beta-SiC by HSE06@PBE -> calculated band gap 2.26 eV; vs measured: band gap 2.4 eV (cubic 3C zincblende)